Experiment gives Mg0.4Zn0.6O (alloy, wurtzite, P63mc) an optical gap of 4.35 eV (film, 298 K, direct-gap plot, excitonic edge, barrier layer, optical transmittance).
Task: estimate the LAK result for ordered Mg0.4Zn0.6O (No. 160).
Answer: computed minimum direct band gap 2.067 eV

Experiment gives unstrained TiO2 (anatase, I41/amd) a smallest direct gap of 3.98 eV (experiment quoted from earlier work).
Task: estimate the rev-vdW-DF2 result for TiO2 (No. 29) (at the lattice parameters of HfO2).
Answer: computed minimum direct band gap 1.848 eV

In the lab, AlN (P63mc) shows a band gap of 6.02 eV (298 K, direct).
Q: What does DFT-r2SCAN give for wurtzite AlN (P63mc)?
A: The computed minimum direct band gap is 4.880 eV.

Task: estimate the PW91 result for ordered CdS0.25Se0.5Te0.25 (No. 156) (-0.75% (0001) biaxial strain) (remark: doubtful: the gap is so narrow that the bands may be crossed or inverted).
Answer: computed minimum direct band gap 0.015 eV